Calculated properties

Crystal  measured  Functional  Atomic volume [A^3/atom]
TlSe-type InTlTe2  volume 32.38 Å³/atom (diffraction)  r²SCAN  34